Calculated properties

## ZrGeO4 (I4_1/a)
r2SCAN results
isotropic shear modulus: 97.6 GPa
Young's modulus (isotropic average): 256 GPa
ν (polycrystalline): 0.313
elastic stiffness c11: 421 GPa
elastic stiffness c12: 180 GPa
elastic stiffness c13: 140 GPa

## monazite CePO4
r2SCAN+U results
isotropic shear modulus: 55.3 GPa
Young's modulus (isotropic average): 144 GPa
ν (polycrystalline): 0.299
elastic stiffness c11: 256 GPa
elastic stiffness c12: 74.2 GPa
elastic stiffness c13: 72.8 GPa
expt.: shear modulus 58 GPa (polycrystal), Young's modulus 150 GPa (polycrystal)

## NbFeSb (F-43m)
MS2 results
isotropic shear modulus: 90.7 GPa
Young's modulus (isotropic average): 233 GPa
ν (polycrystalline): 0.286
elastic stiffness c11: 346 GPa
elastic stiffness c12: 99.0 GPa
elastic stiffness c13: 99.0 GPa

## B1 BaS
AM05 results
isotropic shear modulus: 25.2 GPa
Young's modulus (isotropic average): 63.3 GPa
ν (polycrystalline): 0.258
elastic stiffness c11: 95.2 GPa
elastic stiffness c12: 17.7 GPa
elastic stiffness c13: 17.7 GPa

## C15 Laves phase TaV2
AM05 results
isotropic shear modulus: 38.0 GPa
Young's modulus (isotropic average): 107 GPa
ν (polycrystalline): 0.415
elastic stiffness c11: 276 GPa
elastic stiffness c12: 179 GPa
elastic stiffness c13: 179 GPa
expt.: shear modulus 47.8 GPa (10 K, resonant ultrasound spectroscopy), Poisson's ratio 0.375 (300 K, resonant ultrasound spectroscopy); TaV2 (alloy, Im-3m): Young's modulus 143.8 GPa (295 K, resonant ultrasound spectroscopy)

## L12 Zr3Al
r2SCAN+D3 results
isotropic shear modulus: 61.4 GPa
Young's modulus (isotropic average): 154 GPa
ν (polycrystalline): 0.256
elastic stiffness c11: 158 GPa
elastic stiffness c12: 79.1 GPa
elastic stiffness c13: 79.1 GPa
expt.: Young's modulus 135 GPa (L1_2)

## delafossite CoPdO2 (R-3m)
B3LYP results
isotropic shear modulus: 101 GPa
Young's modulus (isotropic average): 261 GPa
ν (polycrystalline): 0.293
elastic stiffness c11: 332 GPa
elastic stiffness c12: 120 GPa
elastic stiffness c13: 114 GPa

## NaCl-type CaSe
B3LYP results
isotropic shear modulus: 33.2 GPa
Young's modulus (isotropic average): 80.8 GPa
ν (polycrystalline): 0.216
elastic stiffness c11: 100 GPa
elastic stiffness c12: 21.1 GPa
elastic stiffness c13: 21.1 GPa

## Os (P63/mmc)
BEEF-vdW results
isotropic shear modulus: 257 GPa
Young's modulus (isotropic average): 631 GPa
ν (polycrystalline): 0.227
elastic stiffness c11: 716 GPa
elastic stiffness c12: 212 GPa
elastic stiffness c13: 204 GPa
expt.: shear modulus 275.2 GPa (single crystal, Hill average of measured single-crystal constants), Young's modulus 620 GPa (hexagonal, 298 K), Poisson's ratio 0.25 (hcp), C11 749.5 GPa (single crystal, 300 K), C12 229.9 GPa (single crystal, 300 K), C13 217.8 GPa (single crystal, 300 K)

## η-carbide-type Ti4Ni2O
rev-vdW-DF2 results
isotropic shear modulus: 67.1 GPa
Young's modulus (isotropic average): 179 GPa
ν (polycrystalline): 0.332
elastic stiffness c11: 267 GPa
elastic stiffness c12: 132 GPa
elastic stiffness c13: 132 GPa
expt.: Ti4Ni2O (phase not stated): Young's modulus 261.9 GPa (reaction phase in brazed joint, nanoindentation)

## geikielite (MgTiO3) (R-3)
r2SCAN0 results
isotropic shear modulus: 103 GPa
Young's modulus (isotropic average): 262 GPa
ν (polycrystalline): 0.273
elastic stiffness c11: 373 GPa
elastic stiffness c12: 157 GPa
elastic stiffness c13: 96.5 GPa

## rhombohedral LaAlO3 (R-3c)
vdW-DF3-opt2 results
isotropic shear modulus: 95.4 GPa
Young's modulus (isotropic average): 245 GPa
ν (polycrystalline): 0.287
elastic stiffness c11: 325 GPa
elastic stiffness c12: 144 GPa
elastic stiffness c13: 99.8 GPa
expt.: C11 337 GPa (Brillouin scattering and ultrasound), C12 151 GPa (Brillouin scattering and ultrasound), C13 93 GPa (Brillouin scattering and ultrasound)